{"compound": "SrSnHf2O6", "space_group": "P4/mmm, #123", "method": "SevenNet-l3i5 (machine-learned potential)", "modulus of rigidity (Hill average) [GPa]": 79.92, "VRH-averaged elastic modulus E [GPa]": 206.3, "elastic stiffness c11 [GPa]": 327.1, "elastic stiffness c12 [GPa]": 85.05, "elastic stiffness c13 [GPa]": 83.52, "elastic stiffness c33 [GPa]": 319.4}
{"compound": "HfZrMoNb2N5", "space_group": "Imm2", "method": "DFT (PBE)", "E_f [eV/atom]": -1.15}
{"compound": "ordered PtGe0.5Si0.5", "space_group": "Pmn21, #31", "system": "biaxially strained by +2% in the (010) plane, cell otherwise fixed", "method": "DFT (PBE)", "calculated VBM–CBM gap [eV]": 0.00}
{"compound": "RbCl", "space_group": "Pm-3m", "method": "SevenNet-0+D3(BJ) (machine-learned potential)", "volume per atom [Å³ per atom]": 30.3, "experiment": "RbCl (Fm-3m): volume = 35.63 Å³/atom (diffraction)"}
{"compound": "TiNiAl2", "space_group": "I4/mmm, #139", "system": "uniaxial strain ∥ [001]: +4.5%", "method": "r2SCAN meta-GGA", "remark": "doubtful", "strain energy Es [meV atom⁻¹]": -2.257, "uniaxial stress (tension positive) [GPa]": 0.119}
{"compound": "HfPt", "space_group": "Pm-3m, #221", "system": "fixed HfRu cell", "method": "DFT (PBEsol)", "avg. NN distance rNN [Å]": 2.774, "average distance from the Pt site to its 8 nearest neighbors [Å]": 2.774}
{"compound": "WCrO4", "space_group": "P-421m, #113", "system": "+3% (110) biaxial strain", "method": "DFT (PBEsol)", "lattice constant a [Å]": 4.735, "lattice parameter c [Å]": 5.703, "density [g/cm^3]": 7.794, "avg. NN distance rNN [Å]": 1.932, "shortest center-to-vertex distance in the O coordination polyhedron [Å]": 1.881, "longest O bond length in the first coordination shell [Å]": 2.121}
{"compound": "MgAgAs-type ScAuSn", "method": "r2SCAN meta-GGA", "remark": "without LO-TO splitting", "highest phonon wavenumber at q = 0 (without LO–TO splitting) [1/cm]": 207}
{"compound": "Re3Ir", "space_group": "I4/mmm, #139", "system": "-1% (001) biaxial strain", "method": "r2SCAN meta-GGA", "lattice constant a [Å]": 3.836, "lattice parameter c [Å]": 7.818, "density [g/cm^3]": 21.67, "avg. NN distance rNN [Å]": 2.713, "shortest center-to-vertex distance in the Ir coordination polyhedron [Å]": 2.713, "longest Ir bond length in the first coordination shell [Å]": 2.738}
{"compound": "tetragonal BiOI", "method": "MACE-MPA-0+D3(BJ) (machine-learned potential)", "E_f [eV/atom]": -1.32}
{"compound": "Au2PdSn3", "space_group": "P-3m1, #164", "method": "MACE-MPA-0 (machine-learned potential)", "lowest q = 0 optical phonon frequency ν_opt (minus sign if imaginary) [1/cm]": 28.39}
{"compound": "hcp Ni", "space_group": "P63/mmc, #194", "method": "r2SCAN meta-GGA", "magnetic moment per atom [μ_B/atom]": 0.72, "experiment": "Ni (Fm-3m): saturation moment per atom = 0.6 μB (bulk value)"}
{"compound": "GeBi2Te4", "space_group": "I-4m2, #119", "method": "MACE-MPA-0 (machine-learned potential)", "lowest q = 0 optical phonon frequency ν_opt (minus sign if imaginary) [1/cm]": -89.47}
{"compound": "In2Ga2S3Se", "space_group": "P3m1", "method": "PBE+D3(BJ)", "volume per atom [Å³ per atom]": 24.5}
{"compound": "SnSi", "space_group": "Pmma", "system": "-1% biaxial strain in the (010) plane", "method": "GFN1-xTB (tight binding)", "volume per atom [Å³ per atom]": 27.0}
{"compound": "In2Ga3As5", "space_group": "R3m", "system": "+2% biaxial strain in the (0001) plane", "method": "PW91", "volume per atom [Å³ per atom]": 27.3}